DFT results

| Crystal | Space group | Case | Functional | Remark | Result | expt. |
|---|---|---|---|---|---|---|
| Mo₅W₂ | C2/m | - | PBE | - | near-Fermi-level density of states (DOS, window half-width ≈ 0.2 eV) 0.581 states/eV per atom; arithmetic mean of the Voigt and Reuss shear moduli 128.5 GPa; VRH-averaged elastic modulus E 333.1 GPa | - |
| GaTe (gallium(II) telluride) | R3m | 2D sheet, 3L | r2SCAN+D3(BJ) | doubtful | ionization potential (IP) 4.9 eV | GaTe (C2/m): ionisation energy 4.95 eV |
| matlockite-type BaFI(100) slab | - | film 11.5 angstroms in thickness | PBEsol | - | electron affinity 1.5 eV | - |
| CrMnP₂S₆ | C2 | - | rev-vdW-DF2 | - | magnetic moment 0.7 μ_B/atom | - |
| Sr3GaN3 | P63/m | - | PBE | - | mean atomic volume 20 A^3/atom | volume 19.25 Å³/atom (235 K, diffraction) |
| GeN₄SiSn | Pm | neutral Ge antisite on the Si site (site 1 of 2), 28 atoms/cell | PBEsol | - | avg. 1NN radial relaxation around the defect (+ outward, − inward) 0.081 Å; maximum change in position of a host atom 0.091 Å | - |
| BiSbSeTe2 | R3m | sheet, 2 layers | r2SCAN+D4 | doubtful | ionization potential (IP) 4.8 eV | - |
| O₄TaTi(010) slab | Cmmm | film 3.4 angstroms in thickness | LDA | - | calculated E_gap 0.0 eV | - |
| Li₂Mg | I4/mmm | - | PET-OMAD-S (machine-learned potential) | doubtful: the cell and its end members may not have kept one structure | ΔH_mix from the P63/mmc end members Mg and Li -35.80 meV atom⁻¹ | - |
| CdCl₂ (cadmium(II) chloride) | R3̄m | 2D sheet, 2L | HSE06@PBE | - | electron affinity 3.9 eV | - |
| diamond cubic Si | Fd-3m | (001) surface, 20.4 Å film, hydrogen-capped | PBE | - | electron affinity 3.9 eV | - |
| Pb2SSe | P4mm | (110) surface, 15.3 Å film | PBE | - | ionization potential (IP) 4.5 eV | - |